{"formula": "cubic LiZnP (lithium zinc phosphide)", "sg": "F4̄3m, No. 216", "observed": "volume = 16.08 Å³/atom (diffraction)", "xc": "DFT-r2SCAN", "volume [Å³/atom]": 15.5}
{"formula": "monoclinic Ca₈Mo₁₅SbO₃₂", "sg": "C2, No. 5", "xc": "r2SCAN+U", "volume [Å³/atom]": 13.8}
{"formula": "KCdZn2(BO3)2F", "sg": "P-31c", "observed": "volume = 12.81 Å³/atom (295 K, diffraction)", "xc": "DFT-r2SCAN", "volume [Å³/atom]": 12.7}
{"formula": "cubic WGe", "sg": "P2₁3, No. 198", "xc": "DFT-r2SCAN", "volume [Å³/atom]": 15.3}
{"formula": "zinc-blende indium arsenide", "sg": "F4̄3m, No. 216", "observed": "volume = 27.79 Å³/atom (diffraction)", "xc": "r2SCAN+rVV10", "volume [Å³/atom]": 28.1}
{"formula": "CaB12", "sg": "Fm-3m", "xc": "r2SCAN+rVV10", "volume [Å³/atom]": 8.1}
{"formula": "trigonal BaSr₂O₃", "sg": "P3̄m1, No. 164", "xc": "PBE0", "volume [Å³/atom]": 18.4}
{"formula": "cubic Ta₂₄W₇Ga", "sg": "Fm3̄m, No. 225", "xc": "DFT-r2SCAN", "volume [Å³/atom]": 17.3}
{"formula": "tetragonal ZnZr₈N₄", "sg": "I4/m, No. 87", "xc": "DFT-PBEsol", "volume [Å³/atom]": 15.8}
{"formula": "monoclinic ordered GeTe₀.₇₅S₀.₂₅", "sg": "P2/c, No. 13", "xc": "r2SCANh", "volume [Å³/atom]": 26.6}
{"formula": "triclinic Ca₇CdGe₁₆O₄₀", "sg": "P1, No. 1", "xc": "DFT-HSE06", "volume [Å³/atom]": 11.4}
{"formula": "cubic Cd₂Ta₂O₇ (cadmium pyrotantalate)", "sg": "Fd3̄m, No. 227", "observed": "volume = 12.71 Å³/atom (diffraction)", "xc": "DFT-r2SCAN", "volume [Å³/atom]": 12.8}
{"formula": "orthorhombic Nb₃Ir₅", "sg": "Cmmm, No. 65", "xc": "DFT-r2SCAN", "volume [Å³/atom]": 15.4}
{"formula": "hexagonal Ti₃Se₄", "sg": "P6₃/m, No. 176", "xc": "DFT-r2SCAN", "volume [Å³/atom]": 21.8}
{"formula": "trigonal ZrNb₃In₂C₂", "sg": "P3m1, No. 156", "xc": "DFT-r2SCAN", "volume [Å³/atom]": 16.4}
{"formula": "cubic NbMo", "sg": "Pm3̄m, No. 221", "xc": "DFT-r2SCAN", "volume [Å³/atom]": 16.7}
{"formula": "hexagonal HfSi₂ (hafnium disilicide)", "sg": "P6₄22, No. 181", "observed": "HfSi2 (Cmcm): volume = 16.23 Å³/atom (diffraction)", "xc": "DFT-r2SCAN", "volume [Å³/atom]": 16.0}
{"formula": "tetragonal In₂AsTe", "sg": "P4/mmm, No. 123", "xc": "DFT-r2SCAN", "volume [Å³/atom]": 26.4}
{"formula": "Sn2P2S6", "sg": "R-3", "observed": "Sn2P2S6 (P21/c): volume = 22.66 Å³/atom (diffraction)", "xc": "r2SCAN+rVV10", "volume [Å³/atom]": 24.1}
{"formula": "GdNi7O12", "sg": "Im-3", "xc": "DFT-r2SCAN", "volume [Å³/atom]": 9.2}
{"formula": "tetragonal Mg₂HgZnS₄", "sg": "I4̄2m, No. 121", "xc": "DFT-HSE06", "volume [Å³/atom]": 22.7}
{"formula": "tetragonal YScSb", "sg": "P4/nmm, No. 129", "xc": "DFT-r2SCAN", "volume [Å³/atom]": 25.7}
{"formula": "orthorhombic Ag₂SiO₃ (silver metasilicate)", "sg": "P2₁2₁2₁, No. 19", "observed": "volume = 13.35 Å³/atom (diffraction)", "xc": "r2SCAN+rVV10", "volume [Å³/atom]": 13.2}
{"formula": "ZnSiAsP", "sg": "Cc", "xc": "DFT-HSE06", "volume [Å³/atom]": 20.3}
{"formula": "monoclinic In₄Se₃S₂", "sg": "C2/m, No. 12", "xc": "r2SCAN+rVV10", "volume [Å³/atom]": 24.3}
{"formula": "monoclinic Bi₃InSn₂Se₈", "sg": "C2/m, No. 12", "xc": "r2SCAN+rVV10", "volume [Å³/atom]": 28.3}
{"formula": "cubic PdAuIn₂", "sg": "Fm3̄m, No. 225", "xc": "DFT-r2SCAN", "volume [Å³/atom]": 18.7}
{"formula": "zinc-blende boron nitride", "observed": "volume = 5.91 Å³/atom (diffraction)", "xc": "DFT-HSE06", "volume [Å³/atom]": 5.8}
{"formula": "Hf2Pt9Cd", "sg": "P4/mmm", "xc": "DFT-r2SCAN", "volume [Å³/atom]": 16.1}
{"formula": "orthorhombic Y₂FeC₄", "sg": "Ibam, No. 72", "xc": "DFT-r2SCAN", "volume [Å³/atom]": 12.9}
{"formula": "tetragonal Hf₅AlPb₂", "sg": "I4/mcm, No. 140", "xc": "DFT-r2SCAN", "volume [Å³/atom]": 21.5}
{"formula": "cubic Hf₇OsO₁₆", "sg": "Fm3̄m, No. 225", "xc": "DFT-r2SCAN", "volume [Å³/atom]": 10.6}